DFT results

| crystal | symmetry | system | theory | remark | result | experiment |
|---|---|---|---|---|---|---|
| orthorhombic zirconium niobium titanium germanide ZrNbTiGe2 | Cmmm | - | SevenNet-0 (machine-learned potential) | - | aggregate shear-wave velocity V_S 2.425 km/s; elastic Debye temperature θ_D 311.4 K | - |
| monoclinic magnesium zinc oxide Mg5Zn3O8 | P2/m | Sb substitutional on Mg (Sb_Mg) (site 2 of 3), 1/10 substitution | DFT (LDA) | doubtful: it includes the strain energy of another functional's geometry | energy of substitution 7.99 eV | - |
| orthorhombic Be2PN3 | Cmc2_1 | As substitutional on N (As_N) (next to 3 Be and 1 P), 1/18 substitution | r2SCAN+D3(BJ)-ATM | doubtful: the cell isn't fully relaxed | energy of substitution 6.80 eV | - |
| cubic trivanadium silicide (V3Si) | Fm-3m | - | DFT-PBEsol | - | DOS within ~0.4 eV of E_F 1.073 states/eV per atom | - |
| monoclinic Zr-Au-Al compound Zr2AuAl2 | C2/m | - | DFT-HSE06 | - | DOS within ~0.4 eV of E_F 0.427 states/eV per atom | - |
| hexagonal yttrium indium tin carbide Y4InSnC2 | P-6m2 | neutral Y on the In site (Y_In), 32-atom simulation cell | DFT (LDA) | - | DOS within ~0.4 eV of E_F 0.551 states/eV per atom | - |
| Au7Zn2Ga2 | Imm2 | (010) surface, 18.5 Å film | DFT-r2SCAN | - | ⟨d_NN⟩ 2.651 Å; film thickness measured between the outermost atomic centers 17.18 Å; minimum interatomic distance 2.605 Å | - |
| triclinic Cd3MgTeSe3 | P1 | - | DFT-HSE06 | - | a 4.394 Å; unit-cell parameter b 7.603 Å; unit-cell edge length c 8.400 Å; volumetric mass density 5.043 g/cm^3; ⟨d_NN⟩ 2.652 Å; mean nearest-neighbour (NN) distance of tellurium for a coordination number of 4 2.786 Å | - |
| Hf2CrMn3 | R-3m | - | DFT-r2SCAN | doubtful | DOS within ~0.4 eV of E_F 0.592 states/eV per atom; spin polarization near the Fermi level 13.78 %; maximum site-projected spin moment 2.062 μ_B | - |
| cubic thorium disulfide (ThS2) | Fm-3m | neutral native Th interstitial (Th_i), 48-atom supercell, S-rich conditions | MACE-MPA-0+D3(BJ) (machine-learned potential) | - | formation energy 6.18 eV | - |
| tetragonal strontium magnesium indium germanide SrMg2InGe | I4mm | neutral Sr vacancy (V_Sr), 25-atom supercell, referenced to the pure elements | WC | - | formation energy 3.09 eV | - |
| tetragonal Mg-La-In compound Mg2La3In | P4/mmm | (101) slab, slab thickness = 14.8 Å | MS-B86bl | doubtful: it includes the strain energy of another functional's geometry | surface formation energy 0.85 J m⁻² | - |
| rhombohedral Co-Ni-Al compound Co2NiAl4 | R3m | (11-20) slab, slab thickness = 5.4 Å | EAM (force field) | - | surface formation energy 2.17 J m⁻² | - |
| TiMoAlN | P-3m1 | neutral Al-on-Ti antisite, 32-atom cell, from the pure elements | DFT-HSE06 | doubtful: it includes the strain energy of another functional's geometry | formation energy 2.07 eV | - |
| monoclinic calcium lead tin oxide Ca2PbSnO6 | P2_1/c | (010) slab, slab thickness = 8.7 Å | AM05 | - | electron affinity (EA) 4.94 eV | - |
| monoclinic rubidium indium bromide RbInBr2 | C2/c | - | LAK | doubtful: it includes the strain energy of another functional's geometry | formation enthalpy -1.59 eV/atom | - |
| orthorhombic cadmium tin mercury selenide CdSnHg2Se4 | Pmn2_1 | - | DFT-r2SCAN | - | cell volume per atom 31.2 Å^3/atom | - |
| Li3Al2GaS6 | Cm | - | DFT-HSE06 | - | theoretical bandgap energy 2.78 eV | - |
| monoclinic Zr3Sc6S2O | C2/m | - | MACE-MPA-0 (machine-learned potential) | - | isotropic shear modulus μ (Hill approximation) 29.18 GPa; VRH Young's modulus 78.56 GPa; maximum zone-centre vibrational frequency of the computational cell 415.1 cm⁻¹; energy of mixing ΔE_mix (reference states: Sc2ZrO and Sc2ZrS, both in space group Cmmm) 29.68 meV per atom; Poisson's ratio (Voigt–Reuss–Hill average) 0.346; polycrystalline longitudinal sound velocity 5.409 km/s | - |
| corundum-type titanium(III) oxide | - | Ir substitutional on Ti (Ir_Ti), 1/16 substitution | r2SCAN+D3(BJ)-ATM | - | energy of substitution 7.18 eV | - |
| vacancy-ordered double perovskite cesium tellurium bromide | Fm-3m | neutral Cs vacancy (V_Cs), 36-atom simulation cell | r2SCAN+D4 | doubtful: the moment doesn't fit the electron count, so bands are partly filled on this k-mesh | theoretical largest gap near E_F 2.154 eV; theoretical HOMO-LUMO gap 0.000 eV | undoped Cs2TeBr6 (Fm-3m): optical gap = 2.68 eV (powder, UV-visible absorption) |
| tetragonal niobium selenide Nb5Se4 | I4/m | (001) slab, slab thickness = 3.4 Å | MS0 | doubtful: it includes the strain energy of another functional's geometry | surface formation energy 1.31 J m⁻² | - |
| hexagonal La-Ni-Ir-Zn compound La3NiIr2Zn3 | P-62m | - | optB88-vdW | - | DOS within ~0.4 eV of E_F 0.572 states/eV per atom | - |
| tetragonal Ta-Nb-Cu-Al compound TaNbCu3Al3 | P4mm | neutral Al on the Nb site (Al_Nb), 32-atom simulation cell | vdW-DF2 | - | DOS within ~0.4 eV of E_F 0.545 states/eV per atom | - |
| ZrHf2S4Se2 | - | Nb substitutional on Zr (Nb_Zr) in a sheet, 1/4 substitution | DFT-r2SCAN | - | energy of substitution 2.40 eV | - |
| monoclinic W3TaS7Se | Pm | P substitutional on S (P_S) (site 5 of 7), 1/28 substitution | rVV10 | - | energy of substitution 1.93 eV | - |
| tetragonal Sc-Zr-In compound Sc12ZrIn3 | P4/mmm | Zn substitutional on In (Zn_In) (site 2 of 2), 1/6 substitution | r2SCAN+D3(BJ)-ATM | - | DOS within ~0.4 eV of E_F 1.313 states/eV per atom | - |
| Sn6SiO8 | F-43m | - | MACE-MPA-0 (machine-learned potential) | - | bulk modulus B 25 GPa | - |
| chalcopyrite copper gallium diselenide | - | Ta substitutional on Ga (Ta_Ga), 1/10 substitution | DFT-PBEsol | - | total spin magnetic moment of the cell 1.926 μ_B; maximum site-projected spin moment 0.913 μ_B | - |
| hexagonal scandium nitride Sc2N | P6_3mc | (11-20) slab, slab thickness = 4.8 Å | DFT-HSE06 | doubtful: it includes the strain energy of another functional's geometry | surface formation energy 1.74 J m⁻² | - |
| stannite CZTS | - | Ru substitutional on Sn (Ru_Sn), 1/4 substitution | DFT-HSE06 | doubtful: it includes the strain energy of another functional's geometry | energy of substitution 1.38 eV | - |
| HfPdCu | I4mm | (110) surface, 9.5 Å film | DFT-HSE06 | doubtful: it includes the strain energy of another functional's geometry | surface formation energy 1.68 J m⁻² | - |